According to PBE+rVV10L, TlSrHg$_2$ (#225) has a near-Fermi-level density of states (DOS, window half-width ≈ 0.2 eV) of 0.545 states/eV per atom and a mean Fermi speed of 8.397 10⁵ m/s.

At the revPBE level, AgHgIn$_6$ (#187) (-1.5% biaxial strain in the (0001) plane) shows a near-Fermi-level density of states (DOS, window half-width ≈ 0.2 eV) of 0.418 states/eV per atom.

At the r²SCAN level, PbGe (#119) shows a near-Fermi-level density of states (DOS, window half-width ≈ 0.2 eV) of 0.480 states/eV per atom and a mean Fermi speed of 12.09 10⁵ m/s.

At the LDA level, Mn$_3$Ag$_2$Cu$_5$ (#123) shows a near-Fermi-level density of states (DOS, window half-width ≈ 0.2 eV) of 0.659 states/eV per atom, a spin polarization near the Fermi level of -57.49 % and a largest single-site spin moment (m$_{max}$) of 3.244 Bohr magnetons.

According to r²SCAN, rock-salt VN has a near-Fermi-level density of states (DOS, window half-width ≈ 0.2 eV) of 0.810 states/eV per atom and a mean Fermi speed of 4.434 10⁵ m/s.

According to r²SCAN, Ni3Fe (R-3m) (-3.6% uniaxial strain along [0001]) has a near-Fermi-level density of states (DOS, window half-width ≈ 0.2 eV) of 0.987 states/eV per atom, a mean Fermi speed of 3.263 10⁵ m/s, a spin polarization near the Fermi level of -72.56 % and a largest single-site spin moment (m$_{max}$) of 2.792 Bohr magnetons. In the lab, unstrained Ni3Fe (Pm-3m) shows an ordered moment of 2.75 μB (for Fe, neutron diffraction).

According to GGA-PBEsol, CoPdNi2 (C2/m) has a near-Fermi-level density of states (DOS, window half-width ≈ 0.2 eV) of 1.188 states/eV per atom, a mean Fermi speed of 2.667 10⁵ m/s, a spin polarization near the Fermi level of -74.29 % and a largest single-site spin moment (m$_{max}$) of 1.817 Bohr magnetons.

According to rVV10, OsIrS$_4$ (#10) (at 0.5 GPa) has a near-Fermi-level density of states (DOS, window half-width ≈ 0.2 eV) of 0.898 states/eV per atom.

At the optB88-vdW level, Ge$_2$Ga$_2$Te$_5$ (#8) shows a near-Fermi-level density of states (DOS, window half-width ≈ 0.2 eV) of 0.364 states/eV per atom.

At the rSCAN level, LuPtSn (#189) shows a near-Fermi-level density of states (DOS, window half-width ≈ 0.2 eV) of 0.297 states/eV per atom.

At the GGA-PBEsol level, HfZrN$_2$ (#123) (+2% biaxial strain in the (100) plane) shows a near-Fermi-level density of states (DOS, window half-width ≈ 0.2 eV) of 0.306 states/eV per atom, a mean Fermi speed of 10.12 10⁵ m/s, a strain energy per atom of 14.91 meV atom⁻¹ and a mean in-plane stress (negative in compression) of 10.21 GPa.

According to GGA-PBEsol, Ni$_2$GaSb (#31) (+2.4% biaxial strain in the (001) plane) has a near-Fermi-level density of states (DOS, window half-width ≈ 0.2 eV) of 0.324 states/eV per atom, a strain energy per atom of 6.774 meV atom⁻¹ and a mean in-plane stress (negative in compression) of 2.727 GPa.

At the r²SCAN level, Pb$_2$CoSe$_2$Te (#156) shows a near-Fermi-level density of states (DOS, window half-width ≈ 0.2 eV) of 0.276 states/eV per atom.

According to r²SCAN, NiPbC (#216) has a near-Fermi-level density of states (DOS, window half-width ≈ 0.2 eV) of 0.522 states/eV per atom and a mean Fermi speed of 5.585 10⁵ m/s.

According to GGA-PBE, a two-dimensional structure of Ta$_4$MoS$_{10}$ has a near-Fermi-level density of states (DOS, window half-width ≈ 0.2 eV) of 0.505 states/eV per atom.

At the r²SCAN level, NbWC (#156) (+1% uniaxial strain along [11-20]) shows a near-Fermi-level density of states (DOS, window half-width ≈ 0.2 eV) of 0.343 states/eV per atom and a mean Fermi speed of 6.613 10⁵ m/s.

According to rev-vdW-DF2, La$_2$RuAlO$_6$ (#123) (at 3 GPa) has a near-Fermi-level density of states (DOS, window half-width ≈ 0.2 eV) of 0.347 states/eV per atom, a spin polarization near the Fermi level of -7.24 % and a largest single-site spin moment (m$_{max}$) of 0.210 Bohr magnetons.

At the rSCAN level, Ir$_2$PdNiGe$_4$ (#6) shows a near-Fermi-level density of states (DOS, window half-width ≈ 0.2 eV) of 0.210 states/eV per atom.

According to optB88-vdW, Fe$_2$GaAs (#4) has a near-Fermi-level density of states (DOS, window half-width ≈ 0.2 eV) of 1.022 states/eV per atom.

At the GGA-PBEsol level, a two-dimensional structure of NbWS$_2$Se$_2$ (-0.75% biaxial strain in its plane) shows a near-Fermi-level density of states (DOS, window half-width ≈ 0.2 eV) of 0.556 states/eV per atom, a strain energy per atom of 1.858 meV atom⁻¹ and a mean in-plane 2D stress (positive = tensile) of -1.144 N/m.

According to GGA-PBE, BiVTe4 (Cmmm) (at 0.5 GPa) has a near-Fermi-level density of states (DOS, window half-width ≈ 0.2 eV) of 0.877 states/eV per atom, a spin polarization near the Fermi level of 32.16 % and a largest single-site spin moment (m$_{max}$) of 1.448 Bohr magnetons.

According to GGA-PBE, LaInGa (P-6m2) (+1.5% biaxial strain in the (10-10) plane) has a near-Fermi-level density of states (DOS, window half-width ≈ 0.2 eV) of 0.554 states/eV per atom and a mean Fermi speed of 4.935 10⁵ m/s.

According to GGA-PBE, NiCuSe2S2 (P2/m) (+6.75% shear strain between [010] and [100]) has a near-Fermi-level density of states (DOS, window half-width ≈ 0.2 eV) of 0.595 states/eV per atom, a strain energy per atom of 2.904 meV atom⁻¹ and a σ$_{shear}$ of 0.723 GPa.

At the WC level, Au6HgSn (R-3m) shows a near-Fermi-level density of states (DOS, window half-width ≈ 0.2 eV) of 0.282 states/eV per atom.